DFT results

Formula  Symmetry  Case  Method  Remark  Result  measured
orthorhombic As1 Ga1 In1 Sb1  P222_1, No. 17  Va_As[0] defect, 32-atom cell  r2SCAN+D4  -  calculated widest gap near the Fermi level 0.594 eV; calculated gap between filled and empty levels 0.000 eV  -
orthorhombic Na2 O4 Pd3  Immm, No. 71  -  DD-RSH-CAM  -  calculated widest gap near the Fermi level 2.762 eV; calculated gap between filled and empty levels 2.762 eV  -
kesterite-type copper zinc germanium sulfide  -  As_Ge defect, 1 in 4  DFT-PBEsol  -  calculated widest gap near the Fermi level 0.248 eV; calculated gap between filled and empty levels 0.000 eV  undoped Cu2ZnGeS4 (kesterite, I-4): band gap 1.85 eV (direct)
rhombohedral Mg4 Rb1 Sb3  R-3m, No. 166  -  DFT (LDA)  -  calculated widest gap near the Fermi level 0.626 eV; calculated gap between filled and empty levels 0.626 eV  -
zircon-type hafnium silicate  -  Ge_Si defect, 1 in 8  M06  -  calculated widest gap near the Fermi level 7.894 eV; calculated gap between filled and empty levels 7.894 eV  undoped HfSiO4 (amorphous): band gap 6.0 eV
cubic CuBC4N4 (copper(I) tetracyanoborate)  P-43m, No. 215  -  BLYP  -  calculated widest gap near the Fermi level 3.331 eV; calculated gap between filled and empty levels 3.331 eV  -
monoclinic S1 Se1 Zn2  Cm, No. 8  Se_i[0] defect, 24-atom cell  DFT-r2SCAN  -  calculated widest gap near the Fermi level 1.662 eV; calculated gap between filled and empty levels 1.662 eV  -
tetragonal F5 Mn1 Rb2  P4/mmm, No. 123  Ni_Mn defect, 1 in 4  DFT-HSE06  doubtful  calculated widest gap near the Fermi level 0.604 eV  -
CdZn6S7  C2  -  DFT-PBEsol  -  calculated widest gap near the Fermi level 1.874 eV; calculated gap between filled and empty levels 1.874 eV  -
tetragonal Ac4 Mg2 N1 Ni2 O11  P4/mmm, No. 123  middle pair  CAM-B3LYP  -  calculated widest gap near the Fermi level 2.570 eV; net spin moment of the cell 2 μB; largest spin moment on one atom 0.664 μB  -
Pt1 S1 Se1  -  Br_Se defect in a sheet, 1 in 12  DFT-r2SCAN  -  calculated widest gap near the Fermi level 1.481 eV  -
monoclinic Bi2 O2 Sr2 Te3  C2/m, No. 12  -  DFT-r2SCAN  -  calculated widest gap near the Fermi level 1.153 eV; calculated gap between filled and empty levels 1.153 eV  -
trigonal F6 Na1 Rh1 Sr1  P312, No. 149  Cu_i[0] defect, 27-atom cell  vdW-DF-C09  -  calculated widest gap near the Fermi level 0.704 eV; calculated gap between filled and empty levels 0.704 eV  -
anticotunnite lithium sulfide  -  Va_Li[0] defect (4-fold site), 48-atom cell  WC  -  calculated widest gap near the Fermi level 3.886 eV; calculated gap between filled and empty levels 0.000 eV  -
Cd4SeTe3  Pc  -  r2SCAN+rVV10  -  calculated widest gap near the Fermi level 0.930 eV; calculated gap between filled and empty levels 0.930 eV  -
palmierite-type Ba3Nb2O8  -  Y_Nb defect, 1 in 4  DFT-HSE06  -  calculated widest gap near the Fermi level 3.759 eV; calculated gap between filled and empty levels 1.467 eV; net spin moment of the cell 2 μB; largest spin moment on one atom 0.578 μB  -
zinc blende magnesium selenide  -  Te_Mg defect, 1 in 27  AM05  -  calculated widest gap near the Fermi level 1.189 eV; calculated gap between filled and empty levels 1.189 eV  undoped MgSe (zinc blende, F-43m): band gap 4.05 eV (300 K)
tetragonal Al4 In1 P5  I-4, No. 82  O_P defect (next to 4 Al), 1 in 15  PBE0  doubtful: the moment doesn't fit the electron count, so bands are partly filled on this k-mesh  calculated widest gap near the Fermi level 1.777 eV; calculated gap between filled and empty levels 0.000 eV; net spin moment of the cell 0.750 μB; largest spin moment on one atom 0.024 μB  -
sodalite-type tetracalcium trialuminate  -  Sb_Ca defect, 1 in 8  r2SCAN0  -  calculated widest gap near the Fermi level 2.685 eV; calculated gap between filled and empty levels 0.000 eV; net spin moment of the cell 1 μB; largest spin moment on one atom 0.507 μB  -
trigonal Ge6 S1 Se4 Te1  P3m1, No. 156  Va_Te[0] defect, 48-atom cell  DFT-HSE06  -  calculated widest gap near the Fermi level 0.440 eV; calculated gap between filled and empty levels 0.440 eV  -
monoclinic Al3 In1 P4  Pm, No. 6  -  DFT-r2SCAN  -  calculated widest gap near the Fermi level 1.873 eV; calculated gap between filled and empty levels 1.873 eV  -
chalcopyrite zinc tin arsenide  -  -  HSE12s  -  calculated widest gap near the Fermi level 0.842 eV; calculated gap between filled and empty levels 0.842 eV  band gap 0.7 eV
orthorhombic Ba2 Cd1 S3  Pnma, No. 62  -  DSH+SOC  -  calculated widest gap near the Fermi level 3.777 eV; calculated gap between filled and empty levels 3.777 eV  -
CaV2O6  C2/m  Te substituting for V, 25% Te  DFT-HSE06  -  calculated widest gap near the Fermi level 2.539 eV; calculated gap between filled and empty levels 1.122 eV; net spin moment of the cell 1 μB; largest spin moment on one atom 0.213 μB  -
monoclinic K2 Pd1 Te2  C2/m, No. 12  K_Te[0] defect, 35-atom cell  DFT-HSE06  -  calculated widest gap near the Fermi level 0.565 eV; calculated gap between filled and empty levels 0.000 eV  -
rhombohedral Ga3 In1 S1 Se3  R3m, No. 160  Al_Ga defect (next to 1 Ga and 3 S), 1 in 12  HSE12s  -  calculated widest gap near the Fermi level 1.773 eV; calculated gap between filled and empty levels 1.773 eV  -
thortveitite (scandium disilicate)  C2/m, No. 12  Fe_Sc defect, 1 in 8  DFT-HSE06  -  calculated widest gap near the Fermi level 4.198 eV; calculated gap between filled and empty levels 4.198 eV; net spin moment of the cell 5 μB; largest spin moment on one atom 4.229 μB  -
delafossite silver indium oxide  R-3m, No. 166  -  HSE12  -  calculated widest gap near the Fermi level 2.102 eV; calculated gap between filled and empty levels 2.102 eV  band gap 2.05 eV (3-layer polytype, powder, diffuse reflectance)
SiSTe  P-1  -  DD-PBE0  -  calculated widest gap near the Fermi level 2.638 eV; calculated gap between filled and empty levels 2.638 eV  -
orthorhombic As1 Ga8 P7  Fmm2, No. 42  -  DFT-PBEsol  -  calculated widest gap near the Fermi level 1.397 eV; calculated gap between filled and empty levels 1.397 eV  -
Ga2Al2NP3  Pm  -  DFT-HSE06  -  calculated widest gap near the Fermi level 1.472 eV; calculated gap between filled and empty levels 1.472 eV  -
orthorhombic Al1 F5 H2 K2 O1  Cmcm, No. 63  In_Al defect, 1 in 4  DD-PBE0  -  calculated widest gap near the Fermi level 11.20 eV; calculated gap between filled and empty levels 11.20 eV  -